| Compound | Symmetry | Functional | Mean atomic volume [Å3/atom] | experiment |
|---|---|---|---|---|
| Li3Au5 | P3m1 | PBEsol | 16 | - |
| ZrVN2 | Imm2 | PBEsol | 10 | - |
| MnTiP2 | P-3m1 | PBE | 14 | - |
| SnO2 (tin dioxide) | P3221 | PBE+D3(BJ) | 16 | SnO2 (P42/mnm): volume 11.92 Å³/atom (diffraction) |
| Sc2InN3 | Immm | PBE | 12 | - |
| Zr4S5Se3 | P3m1 | PBE+D3(BJ) | 23 | - |
| HfWTi2O8 | Cmm2 | PBEsol | 11 | - |
| TaNbC2 | Imm2 | PBE | 12 | - |